DFT results

At the DFT (LDA) level, GeGa4Te7 in P-3m1 (uniaxially strained by -2% along [1-100]) (remark: doubtful) shows a near-Fermi-level density of states (DOS, window half-width ≈ 0.4 eV) of 0.462 states/eV per atom.
According to DFT-PBEsol, PtIr in P-3m1 has an a of 2.729 angstrom, a c-axis length of 18.15 angstrom, a theoretical density of 21.98 g/cm³ and an average distance from each atom to its closest neighbor of 2.704 angstrom.
At the DFT-PBE level, Hf2VSb3 in Cmcm shows a volume per atom of 21.5 Å^3/atom.
At the rigid-ion Morse (force field) level, TiSrO3 in Imma (biaxially strained by -2.4% in the (001) plane) (remark: doubtful) shows a volume per atom of 11.7 Å^3/atom. Experimentally, unstrained TiSrO3 (Pm-3m) has a volume of 11.91 Å³/atom (diffraction).
At the SCAN level, Li2SbAsO6 in R-3 (R-3 order with 100% unlike pairs) shows a CBM effective mass of 0.47 m₀.
According to LDA+U, SnCuO2 in P4mm has a near-Fermi-level density of states (DOS, window half-width ≈ 0.2 eV) of 0.416 states/eV per atom and an average Fermi velocity of 3.347 10⁵ m/s.
According to DFT (LDA), ZrF4 in P2/c (remark: doubtful) has a CBM effective mass of 2.89 m₀.
According to DFT (LDA), Ga2SbI in P-6m2 has a volume per atom of 31.2 Å^3/atom.
According to PET-MAD-S 1.6 (machine-learned potential), wurtzite InP in P63mc has a volume per atom of 25.7 Å^3/atom. Experimentally, InP (F-43m) has a volume of 25.27 Å³/atom (diffraction).
According to rev-vdW-DF2, FeSe in P4/nmm (remark: doubtful) has a ΔEf of -0.28 eV atom⁻¹. In the lab, it shows a formation enthalpy of -75.3 kJ/mol, or -0.39 eV/atom (298 K).
At the SevenNet-0 (machine-learned potential) level, γ-AlH3 shows a volume per atom of 9.8 Å^3/atom. In experiments on AlH3 (Pnnm), the volume is 9.52 Å³/atom (293 K, diffraction).
According to DFT-PBE, CaCu5-type Co5La (biaxially strained by -2% in the (0001) plane) has an a of 4.935 angstrom, a c-axis length of 4.033 angstrom, a theoretical density of 8.463 g/cm³, an average distance from each atom to its closest neighbor of 2.532 angstrom, a minimum distance from Co to its nearest neighbors of 2.468 angstrom and a longest center-to-vertex distance in the Co coordination polyhedron of 2.469 angstrom. When unstrained Co5La (CaCu5 type, P6/mmm) is measured, the density is 8.05 g/cm³. When unstrained Co5La (P6/mmm) is measured, a = 5.105, c = 3.966 Å.
According to DFT-PBE, Fe in I4/mmm (-2% biaxial strain in the (100) plane) has a theoretical Eg of 0.00 eV. As measured, unstrained Fe (Im-3m) has a band gap of 0 eV (a metal, no gap).
At the DFT (r2SCAN) level, B2 YIn (remark: without LO-TO splitting) shows a top zone-centre optical mode of 131 cm-1.
According to vdW-DF-cx, CuLi2P in Fm-3m has a near-Fermi-level density of states (DOS, window half-width ≈ 0.2 eV) of 0.281 states/eV per atom and an average Fermi velocity of 5.179 10⁵ m/s.
According to DFT-PBEsol, FeS in P4/nmm (pressure: 2 GPa) (remark: doubtful) has a volume per atom of 15.1 Å^3/atom. When FeS (P4/nmm) at ambient pressure is measured, the volume is 16.98 Å³/atom (diffraction).